Calculated properties

cubic SrTiO3 (Pm-3m), uniaxial [110] strain of +1%; HSEsol; computed lowest direct band-gap energy E_dir 3.581 eV [lab value: unstrained SrTiO3 (cubic perovskite, Pm-3m): smallest direct gap 3.75 eV]
TaGe2 (I4/mmm); r2SCAN; softest optical mode frequency at q = 0 (negative if unstable) 163.1 cm-1
Zn2SSe (P-4m2); AM05; m_e* 0.14 m0
MgCdS2 (R-3m), at a pressure of 4 GPa; PBE; volume 18.5 Å^3/atom
PbF2 (P41212); LDA; orientationally averaged effective hole mass (harmonic average) 2.569 m0
TiCoCuAl (P4mm), +1% strain along the [100] axis, no transverse cell relaxation; PBEsol; average nearest-neighbour interatomic distance 2.503 Å; distance from copper to the closest atom in its first coordination shell 2.537 Å; distance from copper to the furthest atom in its first coordination sphere 3.044 Å
KAg2PS4 (I-42m), +2% equibiaxial strain in (100); GLLB-SC; m_e* 0.26 m0
Sc2MgO4 (R3m), at 10 GPa; PBEsol; ε(0) 16.6
Ge3SSeTe (P3m1); PET-OMat-S (machine-learned potential); elastic tensor component C44 25.77 GPa; ν_H 0.264; aggregate compressional wave velocity V_P 3.400 km/s; aggregate shear-wave velocity V_S 1.925 km/s; elastic Debye temperature θ_D 219.6 K
GeHfCSn (R3m); PET-OMAD-S (machine-learned potential); VRH shear modulus G 39.97 GPa; VRH Young's modulus 105.9 GPa; elastic tensor component C11 146.2 GPa; elastic tensor component C12 63.71 GPa; elastic tensor component C13 69.84 GPa; elastic tensor component C33 226.4 GPa
Na3As (Fm-3m), -1.5% strain along the [110] axis, no transverse cell relaxation; optB88-vdW (remark: without LO-TO splitting); highest optical phonon frequency at Γ 199 cm-1
Al3PAsBi (Imm2); LDA (remark: doubtful); m_e* 0.14 m0
PbSnS3 (R3m), +0.8% equibiaxial strain in (0001); rev-vdW-DF2; strain energy per atom 0.626 meV atom⁻¹; average in-plane stress (tensile positive) 0.499 GPa
MgZnO2 (P-4m2), applied [100]–[001] shear of +1.8%; GW (G₀W₀@PBE); computed VBM–CBM gap 3.91 eV [lab value: MgZnO2 (alloy, P63mc): band gap 4.5 eV (film)]
MgAl2O4 spinel; PBEsol; a 8.106 Å; ρ_calc 3.549 g/cm^3; average nearest-neighbour interatomic distance 1.926 Å; distance from aluminum to the closest atom in its first coordination shell 1.923 Å; distance from aluminum to the furthest atom in its first coordination sphere 1.923 Å [lab value: a = 8.085 Å (cubic spinel, ceramic, 300 K, powder XRD), density 3.55 g/cm³ (spinel, given as specific gravity)]
TiSi (Cmmm), +3% equibiaxial strain in (001); PET-OMAD-S (machine-learned potential) (remark: without LO-TO splitting); highest optical phonon frequency at Γ 359 cm-1